Calculated properties

Ir2Cu2Ag2Ni (P1), P1 order with 46% unlike pairs
functional: r2SCAN
theoretical density: 13.51 g cm⁻³
average nearest-neighbour interatomic distance: 2.547 Å
a: 4.778 Å
length of lattice vector b: 7.034 Å
unit-cell parameter c: 7.077 Å

D019 Co3Mo (P6_3/mmc)
functional: PET-OMat-S (machine-learned potential)
E_f: -0.1 eV/atom
observed: formation enthalpy = -21.2 kJ/mol (298 K, solid-electrolyte emf data)

GeZr6C6Sn (R3m)
functional: PBEsol
atomic volume: 17 Å³/atom

Ag2AsOF5 (Imm2)
functional: HSE06
E_f: -1.6 eV/atom

C9H5N (P-1), at 1 GPa
functional: HISS
remark: doubtful
reciprocal of the direction-averaged inverse hole effective mass: 3.409 m₀

lead hafnate (PbHfO3) (Ima2), +3% shear strain between [001] and [010]
functional: HSE06
CBM effective mass: 0.41 m₀

AlMnB (C2/m), +3.6% biaxial strain in the (001) plane
functional: r2SCAN
atomic volume: 11 Å³/atom

NiAs-type nickel(II) sulfide, -1.5% biaxial strain in the (0001) plane
functional: PBEsol
density of states within about 0.2 eV of the Fermi energy: 0.616 states/eV per atom
mean Fermi velocity ⟨vF⟩: 3.626 10⁵ m/s
strain energy: 4.615 meV/atom
average of the two in-plane principal stresses (tension taken as positive): -3.752 GPa

SbIn3S4Te2 (Cm)
functional: HSE06
theoretical direct band gap: 2.326 eV

CaSr4O5 (I4/m)
functional: PBEsol+D3
bulk modulus B0: 107 GPa

Cu4NiMn5 (P3m1)
functional: r2SCAN
remark: not the ground state
density of states within about 0.2 eV of the Fermi energy: 0.570 states/eV per atom
spin polarization near EF: -41.61 %
largest atomic spin magnetic moment: 3.850 μB

Pd12Hf2TiSc (I4/mmm), -1% uniaxial strain along [100]
functional: SevenNet-0 (machine-learned potential)
strain energy: 0.649 meV/atom
uniaxial stress (tension positive): -1.331 GPa

Ag2Bi2ZrO4Se2 (I4/mmm), -0.75% biaxial strain in the (001) plane
functional: r2SCAN
atomic volume: 16 Å³/atom

ZrSeTe (P1)
functional: rev-vdW-DF2
density of states within about 0.4 eV of the Fermi energy: 0.252 states/eV per atom
energy per atom referenced to the P21/m atomic arrangement: -2.797 meV/atom

Ga4In3P4As3 (R3m), -3% biaxial strain in the (0001) plane
functional: HSE06
atomic volume: 23 Å³/atom

ZnPbTe2 (R3m), -2% biaxial strain in the (0001) plane
functional: LDA
remark: without LO-TO splitting
highest optical phonon frequency at Γ: 214 cm⁻¹

AlIn5P4Sb2 (P3m1)
functional: LDA
atomic volume: 27 Å³/atom

C3HClTe3 (P2_1/c), at 6 GPa
functional: rVV10
reciprocal of the direction-averaged inverse hole effective mass: 0.906 m₀

WSc6O12 (R-3), -2.4% biaxial strain in the (0001) plane
functional: r2SCAN
remark: doubtful
CBM effective mass: 3.64 m₀

IrZrAs (P4/nmm)
functional: PBEsol
atomic volume: 20 Å³/atom

GaIn2Se2S (P3m1), +1.2% shear strain between [1-100] and [0001]
functional: r²SCAN+D4
theoretical electronic band gap: 1.0 eV

TaNa2CsSe3S (Cm)
functional: r2SCAN
E_f: -1.3 eV/atom

Ti3Ru2Cu (P4/mmm)
functional: r2SCAN
a: 3.067 Å
unit-cell parameter c: 9.197 Å
theoretical density: 7.854 g cm⁻³
average nearest-neighbour interatomic distance: 2.649 Å

CdSnS2 (P-3m1)
functional: HSE06
theoretical direct band gap: 1.263 eV